First-principles data

Q: What does r²SCAN give for trigonal K1.5Na0.5SeO4 (-1.5% uniaxial strain along [1-100])?
A: The volume is 16 Å³/atom.
In the lab, unstrained K1.5Na0.5SeO4 (P-3m1) shows a volume of 16.29 Å³/atom (diffraction).

Task: estimate the PET-OMat-S (machine-learned potential) result for hexagonal TaB2 (-0.75% biaxial strain in the (0001) plane).
Answer: volume 9 Å³/atom
In experiments on unstrained TaB2 (P6/mmm), the volume is 8.98 Å³/atom (diffraction).

Q: What does GGA-PBEsol give for TlCl in Fm-3m, cubic?
A: The volume is 32 Å³/atom.
As measured, TlCl (Pm-3m) has a volume of 29.68 Å³/atom (diffraction).

Task: estimate the GGA-PBEsol result for CoFe in Cmmm.
Answer: volume 11 Å³/atom
Experimentally, CoFe (Pm-3m) has a volume of 11.66 Å³/atom (diffraction).